Simulation summary

| formula | space group | system | theory | remark | result | observed |
|---|---|---|---|---|---|---|
| MnAlSn | P4/nmm | 90° magnetic spiral | DFT-PBEsol | - | largest spin moment on one atom 2.094 μB; energy relative to the parallel start 87.90 meV per Mn atom; density of states within about 0.4 eV of the Fermi level 0.685 states/eV per atom | - |
| Cs2AgRhCl6 | Fm-3m | - | WC | - | onset of strong absorption (10 per μm) 1.911 eV; reflectance at 589 nm 39.96 %; refractive index at 589 nm 3.615; extinction coefficient at 589 nm 1.669; refractive index at 193 nm 2.030; extinction coefficient at 193 nm 0.175 | - |
| Ti6Tl2O | Fm-3m | - | DFT-PBEsol | - | bulk modulus 140 GPa | - |
| TaWB | P4/mbm | - | DFT-r2SCAN | - | calculated band gap 0.00 eV | - |
| Ir2Ta | Pnma | - | DFT-r2SCAN | - | volume 15.3 Å³/atom | - |
| La5Si2O12 | C2/m | - | SevenNet-0 (machine-learned potential) | without LO-TO splitting | top optical phonon 653 cm-1 | - |
| Cs2Hg2Br2I3Cl | Pm | under uniaxial strain of +0.8% in the [001] direction | DFT-r2SCAN | - | energy relative to the unstrained cell 0.011 meV/atom; uniaxial stress, positive in tension 0.045 GPa | - |
| B2PAs | I-42d | - | GFN1-xTB (tight binding) | - | calculated smallest direct gap 1.615 eV | - |
| Fe3Pd | Cmmm | - | DFT-PBEsol | - | net moment 2.01 μB/atom | - |
| B2 rhodium aluminide | - | (001) in-plane biaxial strain of -0.75% | MACE-MPA-0 (machine-learned potential) | - | energy relative to the unstrained cell 1.557 meV/atom; mean in-plane stress, positive in tension -2.459 GPa | - |
| La3AuO6 | P2/m | - | SevenNet-0+D3(BJ) (machine-learned potential) | without LO-TO splitting | top optical phonon 578 cm-1 | - |
| RhAlCu2 | Pmm2 | - | DFT-PBEsol | - | calculated band gap 0.00 eV | - |
| Rb2CdGeSe4 | I-4 | strained +1.5% in shear between [100] and [001] | DFT-PBEsol | - | calculated band gap 1.47 eV | - |
| Ir4CuNi3 | Fmm2 | - | DFT-r2SCAN | - | lattice constant a 5.335 Å; lattice constant b 8.605 Å; lattice constant c 8.875 Å; density 16.44 g/cm³; mean distance to the nearest neighbour 2.568 Å | - |
| HgGa4As4S | R3m | - | DFT-PBEsol | doubtful: the gap is so narrow that the bands may be inverted | mean electron mass 0.02 m_e | - |
| Li2Se (lithium selenide) | Pn-3m | - | AM05 | - | hole mass (harmonic mean over directions) 3.687 m_e | - |
| NbMoW4CN5 | Pm | - | HSEsol | - | volume 10.0 Å³/atom | - |
| Ba4Hf3O10 | I4/mmm | -3% uniaxial strain along [001] | LAK | - | calculated smallest direct gap 4.395 eV | - |
| orthorhombic silicon disulfide | Ibam | under uniaxial strain of +1% in the [001] direction | HSE06+D3 | - | volume 26.3 Å³/atom | unstrained SiS2 (Ibam): volume 24.65 Å³/atom (diffraction) |
| GaAl4N2P3 | R3m | -0.8% biaxial strain in the (10-10) plane | DFT-HSE06 | - | calculated smallest direct gap 0.486 eV | - |
| TaW3Pt2 | Cmmm | - | DFT-PBEsol | - | energy of formation -0.19 eV/atom | - |
| La4Ge2SSe | Imma | ordered Imma structure with 62% unlike-atom pairs | DFT-r2SCAN | - | energy of formation -1.70 eV/atom | - |
| MnZnSc4Se8 | F-43m | - | DFT-r2SCAN | - | mean electron mass 0.24 m_e | - |
| K2TaNbO6 | P4/mmm | - | DFT-HSE06 | - | calculated band gap 2.87 eV | KTa0.5Nb0.5O3 (alloy): band gap 3.6 eV |